Computed values

Y3GaSc6N10 in Pm; AM05; theoretical E_gap 0.22 eV
AgAl3 in Pm-3m, (111) slab, 9.3 Å film; revPBE; theoretical E_gap 0.00 eV
Mg3Sn in Pm-3m, (111) surface, 5.1 Å film; WC; theoretical E_gap 0.00 eV
alpha-GeTe, (11-20) slab, 6.2 Å film; GGA-PBEsol; theoretical E_gap 0.42 eV [experiment: bulk GeTe (distorted rock salt, R3m): band gap 0.6 eV]
ordered Sn0.25Si0.75 in Fmm2, (010) slab, 4.8 Å film, hydrogen-capped; HSE06@PBE; theoretical E_gap 1.66 eV
MnZn in Pm-3m, (110) slab, 8.3 Å film; GGA-PBEsol; theoretical E_gap 0.00 eV
Co3Fe3InIr in Pmmm; r²SCAN; theoretical E_gap 0.00 eV
ordered Sn0.5Si0.5O2 in C2221, (110) slab, 15.4 Å film; r²SCAN; theoretical E_gap 3.27 eV
Ga2TeSe in P3m1, sheet, 4 layers; GLLB-SC; theoretical E_gap 1.30 eV [experiment: GaTe0.5Se0.5 (alloy, monoclinic, C2/m): band gap 1.8 eV (nanostructure, photoluminescence)]
AlIn2N8Sc4Y in C2/m; HSE; theoretical E_gap 2.30 eV
Pd3Bi2Se2 in C2/m; GGA-PBE; theoretical E_gap 0.00 eV [experiment: band gap 0 eV (a metal, no gap)]
RhCo in R-3m, (10-10) surface, 5.3 Å film; DFT-LDA; theoretical E_gap 0.00 eV